First-principles data

r2SCAN predicts that Sc2ZrN3 (C2/m, no. 12) has an incompressibility of 229 GPa.
r²SCAN+rVV10 predicts that Nb3Ge2 (P4/mbm) has an incompressibility of 191 GPa.
r2SCAN predicts that MnV2O5 (Cmcm, no. 63) has an incompressibility of 109 GPa.
r2SCAN gives ScPd (Pm-3m) an incompressibility of 122 GPa.
r2SCAN predicts that ScCrMn (Amm2, no. 38) has an incompressibility of 62 GPa.
r²SCAN+rVV10 gives calcite-type aluminium orthoborate an incompressibility of 231 GPa. Measurements on it find a bulk modulus of 207.2 GPa (synchrotron powder XRD in a diamond anvil cell at room temperature).
r²SCAN+rVV10 gives V2O3(SeO4)2 (C2/c, no. 15) an incompressibility of 46 GPa.
r2SCAN predicts that La10Sn4O3 (I4/mmm) has an incompressibility of 68 GPa.
r2SCAN predicts that rock-salt yttrium(III) nitride has an incompressibility of 170 GPa.
r2SCAN predicts that LaScZn4 (P6/mmm, no. 191) has an incompressibility of 74 GPa.
r²SCAN+U predicts that PaV3O6 (R3, no. 146) has an incompressibility of 165 GPa.
r²SCAN+rVV10 gives Na2SiS3 (Cmc2_1, no. 36) an incompressibility of 34 GPa.
r2SCAN gives Sc3ZrN3 (I-43m, no. 217) an incompressibility of 165 GPa.
r2SCAN predicts that Th5C (R-3m) has an incompressibility of 57 GPa.
r2SCAN gives iridium(IV) fluoride (Fdd2, no. 43) an incompressibility of 42 GPa.
r2SCAN gives Mg4VO5 (C2/m, no. 12) an incompressibility of 172 GPa.
r²SCAN+rVV10 predicts that Ca10AlTi8NbSi10O50 (P-1) has an incompressibility of 138 GPa.
r2SCAN gives Zr4Pt2N (Fd-3m, no. 227) an incompressibility of 183 GPa.
r2SCAN predicts that ternary skutterudite Rh2Ge3Se3 (R-3, no. 148) has an incompressibility of 110 GPa.
r2SCAN predicts that zirconium cobalt trihydride (Cmcm, no. 63) has an incompressibility of 149 GPa.
r²SCAN+U predicts that Fe(SeO3)F (P21/c) has an incompressibility of 71 GPa.
r2SCAN gives Ba2LuO4 (I4/mmm, no. 139) an incompressibility of 97 GPa.
r²SCAN+rVV10 predicts that Ba4Nd4Zn3PtO15 (P6_3mc, no. 186) has an incompressibility of 115 GPa.
r2SCAN predicts that KLiZn3O4 (Cm, no. 8) has an incompressibility of 93 GPa.